Simulation summary

At the SevenNet-l3i5 (machine-learned potential) level, TiV2NiSi2 (space group R-3m) shows an average volume per atom of 15.5 Å³ per atom.
According to PBEsol, Hf5Zr3Pt2Cu2 (space group Cm) has an average volume per atom of 18.7 Å³ per atom.
According to r²SCAN, Cd2HgS3 (space group Cmc2_1) has an average volume per atom of 25.7 Å³ per atom.
At the PET-OMat-S (machine-learned potential) level, Hf2Mo3Si4 (space group P2_1/c) shows an average volume per atom of 15.6 Å³ per atom.
According to PET-OMAD-S (machine-learned potential), Ca2CuGe2 (space group C2/m) has an average volume per atom of 20.6 Å³ per atom.
At the TM level, Ba3SbClBr2 (space group P4/mmm) shows an average volume per atom of 42.6 Å³ per atom.
When Pb2SO4F2 (C2/c) is measured, the volume is 14.53 Å³/atom (diffraction). According to MACE-MPA-0 (machine-learned potential), Pb2SO4F2 (space group C2/c) has an average volume per atom of 15.2 Å³ per atom.
At the r2SCAN+rVV10 level, PtSn2Nb2S10 (space group Cm) shows an average volume per atom of 21.9 Å³ per atom.